Computed values

PdNi in R-3m, (11-20) face, 6.6 Å thick layer by GGA-PBE -> work function 4.3 eV
AuLiGa in F-43m, (110) surface, 6.4 Å film by RPBE+D3 -> work function 3.4 eV
Co, (0001) film, about 12 Å thick by PW91 -> work function 5.1 eV
WCu in P4/nmm, (100) face, 6.4 Å thick layer by GGA-PBEsol -> work function 4.0 eV
NiAs-type chromium antimonide, (11-20) face, 8.0 Å thick layer by GGA-PBE -> work function 4.6 eV
ZrTiGe2Si2 in C2, (100) face, 6.6 Å thick layer by r²SCAN -> work function 4.1 eV
Heusler LiAg2Sn, (110) face, 9.3 Å thick layer by GGA-PBE -> work function 4.1 eV
cesium hexachloroiridate(IV) in Fm-3m, (111) face, 11.7 Å thick layer by GGA-PBE -> work function 5.5 eV
fluorite-type cobalt disilicide in Fm-3m, (111) face, 18.4 Å thick layer by AM05 -> work function 5.0 eV [observed: CoSi2 (Fm-3m): work function 4.77 eV (photoemission in ultrahigh vacuum)]
hcp Pd in P63/mmc, (10-10) surface, 14.1 Å film by PW91 -> work function 5.3 eV [observed: Pd (fcc, Fm-3m): work function 5.12 eV]
manganese disilicide in I4/mcm, (101) face, 7.2 Å thick layer by GGA-PBE (remark: doubtful) -> work function 4.7 eV
Si5C2Ge3 in I-4m2, (100) face, 5.4 Å thick layer by GGA-PBEsol -> work function 4.9 eV
vulcanite (copper monotelluride), sheet, N = 3 layers by LDA -> work function 4.6 eV
Ta4NbC5 in C2/m, (100) face, 18.3 Å thick layer by r²SCAN -> work function 4.2 eV
LiAg3Pd2H4 in Amm2, (010) face, 4.6 Å thick layer by GGA-PBE -> work function 4.5 eV
LiAg2 in P-3m1, (0001) face, 6.8 Å thick layer by rSCAN -> work function 4.2 eV
MnCoP in Pnma, (010) surface, 5.1 Å film by GGA-PBEsol -> work function 4.7 eV
MoPH in P-6m2, (11-20) surface, 9.1 Å film by GGA-PBE -> work function 4.8 eV
TiCu, (11-20) film, about 8 Å thick, with W for the outermost Ti by GGA-PBE -> work function 4.2 eV
ε-cobalt monosilicide, (001) face, 8.8 Å thick layer by r²SCAN -> work function 4.6 eV [observed: CoSi (P213): work function 4.87 eV (polycrystal)]
Au3CuIn2 in P4mm, (110) face, 10.0 Å thick layer by r2SCAN+D4 -> work function 4.6 eV
NbWB2 in Amm2, (010) surface, 9.6 Å film by LDA -> work function 4.7 eV
WReSe4 in Cm, sheet, N = 2 layers by PBE+SOC -> work function 4.1 eV
ZnNiTe2 in P-3m1, (10-10) face, 11.0 Å thick layer by r²SCAN -> work function 4.9 eV